| Crystal | Symmetry | Case | Functional | Remark | Result | experiment |
|---|---|---|---|---|---|---|
| Ba3LaBi2 | Immm | - | PBE | - | volume 43 Å³/atom | - |
| Be$_3$Na$_2$S$_4$ | P$\bar{4}$m2 | - | r2SCAN | - | density 2.35 g/cm³; energy above competing phases 109 meV/atom; cohesive energy 3.97 eV/atom | - |
| calcite-type InBO3 | R-3c | (10-14) surface | r2SCAN+rVV10 | - | ionization energy 7.1 eV | - |
| PdAs2 | Pa-3 | (110) surface | r2SCAN | - | surface energy 1.1 J/m2 | - |
| CuGaO$_2$ doped to 10^20.5 cm⁻³ with magnesium and prepared at a growth temperature of 1100 °C, a copper share of 1 and an anion share of 1 | - | - | Our DFT code (r2SCAN) | - | log10 of the holes per cm³ 20.25 | - |
| Re51Sn | P-6 | - | PBEsol | - | computed band gap 0.0 eV | - |
| GaSb:Mg ([Mg] = 10^19 cm⁻³, growth temperature 550 °C, anion share 0.5) | - | - | VASP (PBEsol with hybrid band edges) | in holes, at the solubility limit | log10 of the doping limit per cm³ 19.07 | - |
| BaPdZn | P63/mmc | (10-12) surface | r2SCAN | - | surface energy 0.6 J/m2 | - |
| In$_2$Ba$_3$O$_5$I$_2$ | I4/mmm | - | HSE06 | - | computed band gap 2.6 eV | - |
| TaInS$_2$ | P$\bar{6}$m2 | - | r2SCAN | - | volume 21 Å³/atom | - |
| CoKO$_2$ | P4/nmm | - | r2SCAN+rVV10 | - | volume 14 Å³/atom | volume = 14.36 Å³/atom (diffraction) |
| RbAu2Ge2 | Cmcm | - | PBE | - | volume 28 Å³/atom | - |
| 4H-SiC, doped with 10^19.2 cm⁻³ Al, grown at 2200 °C with anion share 1 | - | - | VASP (PBEsol) | - | log10 of the holes per cm³ 18.44; log10 of the solubility per cm³ 20.70; supersaturation -1.21 eV | - |
| CuMgAs | P4/nmm | - | r2SCAN | - | net moment 0.0 μB/atom | - |
| MgWN2 | P63/mmc | (0001) surface, another cut | r2SCAN | may be polar | surface energy 3.7 J/m2 | - |
| Na7AuSc6O14 | P-1 | - | r2SCAN | - | energy of formation -2.7 eV/atom | - |
| BP:Be ([Be] = 10^20.05 cm⁻³, growth temperature 1100 °C, anion share 0.5) | - | - | Our DFT code (r2SCAN) | - | log10 of the holes per cm³ 20.05; acceptor level 0.0727 eV; log10 of the solubility per cm³ 19.13; supersaturation 0.500 eV | - |
| Ba–O in 5 nm of Ga17In19N36 | - | - | HSE06 configuration-coordinate curves | - | barrier to electron capture 0.0853 eV | - |
| CsTl4Cl5 | P4/m | - | r2SCAN+rVV10 | - | computed least direct gap 3.18 eV | - |
| Na2SnS3 | C2/m | - | HSE06 | - | computed least direct gap 2.71 eV | - |
| BiHf$_2$(001) surface | P4/nmm | - | r2SCAN+rVV10 | - | work function 4.8 eV | - |
| YZrSb | I4/mmm | - | r2SCAN | - | density 6.57 g/cm³; energy above competing phases 15 meV/atom; cohesive energy 5.06 eV/atom; states at Fermi level 0.92 per eV per atom | - |
| La$_2$ON | I4$_1$/amd | - | r2SCAN | - | volume 18 Å³/atom | - |
| TiAgLaO$_4$(001) surface | P4/nmm | - | r2SCAN | - | surface energy 0.5 J/m2 | - |